Computed values

We ran r²SCAN on γ-BaAlF5 [#4] (remark: without LO-TO splitting) and found that its ω_max(Γ) is 731 cm^-1.
When CuAl2CrTi2S8 [#8] is calculated with r²SCAN (remark: without LO-TO splitting), the ω_max(Γ) is 440 cm^-1.
Experiment gives NiTiO3 (R-3) a highest zone-centre phonon of 705 cm⁻¹ (powder, Raman spectroscopy). When NiTiO3 [R3c] is calculated with r2SCAN+U (remark: without LO-TO splitting), the ω_max(Γ) is 774 cm^-1.
When CaTiSi2O7 [#5] is calculated with r²SCAN (remark: without LO-TO splitting), the ω_max(Γ) is 996 cm^-1.
When Ta(NH3)3F5 [#14] is calculated with r2SCAN+rVV10 (remark: without LO-TO splitting), the ω_max(Γ) is 3531 cm^-1.
When Sr2HfO4 [#142] is calculated with r²SCAN (remark: has imaginary modes; without LO-TO splitting), the ω_max(Γ) is 831 cm^-1.
When KScHBP2O9 [#2] is calculated with r²SCAN (remark: without LO-TO splitting), the ω_max(Γ) is 3692 cm^-1.
We ran r2SCAN+U on CrSn(PO4)2 [#11] (remark: without LO-TO splitting) and found that its ω_max(Γ) is 1243 cm^-1.
When MgZn2P2 [#164] is calculated with r²SCAN (remark: without LO-TO splitting), the ω_max(Γ) is 302 cm^-1.
When L21 ScPt2Sn is calculated with r²SCAN (remark: has imaginary modes; without LO-TO splitting), the ω_max(Γ) is 209 cm^-1.
We ran r2SCAN+U on MnH2CPO6 [#12] (remark: without LO-TO splitting) and found that its ω_max(Γ) is 3179 cm^-1.
When KGdTe4 [#125] is calculated with r2SCAN+rVV10 (remark: without LO-TO splitting), the ω_max(Γ) is 181 cm^-1.
We ran r2SCAN+rVV10 on ZrSnSeS3 [#31] (remark: without LO-TO splitting) and found that its ω_max(Γ) is 340 cm^-1.
We ran r²SCAN on Cu2ZrSe2S [#12] (remark: without LO-TO splitting) and found that its ω_max(Γ) is 328 cm^-1.
When C10H8AgN3O2 [#13] is calculated with r2SCAN+rVV10 (remark: has imaginary modes; without LO-TO splitting), the ω_max(Γ) is 3184 cm^-1.
When Al2BiP [#122] is calculated with r2SCAN+rVV10 (remark: without LO-TO splitting), the ω_max(Γ) is 420 cm^-1.
We ran r²SCAN on Sc2ZrF11 [Ibam] (remark: has imaginary modes; without LO-TO splitting) and found that its ω_max(Γ) is 629 cm^-1.
When Mg(ClO3)2·2H2O [P21/c] is calculated with r2SCAN+rVV10 (remark: without LO-TO splitting), the ω_max(Γ) is 3630 cm^-1.
We ran r2SCAN+rVV10 on Sr6Si2NF [#225] (remark: has imaginary modes; without LO-TO splitting) and found that its ω_max(Γ) is 420 cm^-1.
We ran r²SCAN on RuO2F [#52] (remark: without LO-TO splitting) and found that its ω_max(Γ) is 694 cm^-1.
When Sr5Co2N4 [P4/ncc] is calculated with r²SCAN (remark: without LO-TO splitting), the ω_max(Γ) is 698 cm^-1.
We ran r2SCAN+U on ZnMnF6 [#163] (remark: without LO-TO splitting) and found that its ω_max(Γ) is 714 cm^-1.
Experimentally, CuBr (F-43m) has a highest zone-centre phonon of 135 cm⁻¹ (77 K, inelastic neutron scattering). We ran r²SCAN on gamma-CuBr (remark: without LO-TO splitting) and found that its ω_max(Γ) is 132 cm^-1.
When Cs3GeF7 [#127] is calculated with r²SCAN (remark: without LO-TO splitting), the ω_max(Γ) is 608 cm^-1.
When FrClF4 [#15] is calculated with r²SCAN (remark: without LO-TO splitting), the ω_max(Γ) is 565 cm^-1.
When Sr2(CN2)F2 [#164] is calculated with r²SCAN (remark: without LO-TO splitting), the ω_max(Γ) is 2119 cm^-1.
We ran r²SCAN on LaBiO4 [#14] (remark: without LO-TO splitting) and found that its ω_max(Γ) is 644 cm^-1.
We ran r²SCAN on NaBa2AgO4 [#123] (remark: without LO-TO splitting) and found that its ω_max(Γ) is 558 cm^-1.
We ran r²SCAN on SrHfN2 [P4/nmm] (remark: without LO-TO splitting) and found that its ω_max(Γ) is 744 cm^-1.
We ran r²SCAN on Ag2Cr2SbS6 [#12] (remark: without LO-TO splitting) and found that its ω_max(Γ) is 391 cm^-1.
We ran r²SCAN on double perovskite Ca2ScOsO6 (remark: without LO-TO splitting) and found that its ω_max(Γ) is 789 cm^-1.
When Ca3AlP3 [Pnma] is calculated with r²SCAN (remark: without LO-TO splitting), the ω_max(Γ) is 408 cm^-1.